Computed values

compound, space group, functional, result, experiment
Ni2NbSn, "Fm-3m, no. 225", vdW-DF-cx, lattice parameter a 6.130 Å, a = 6.156 Å (diffraction)
SmRh2, Fd-3m, DFT (PBE), volume per atom 18.4 Å^3/atom, volume 17.86 Å³/atom (diffraction)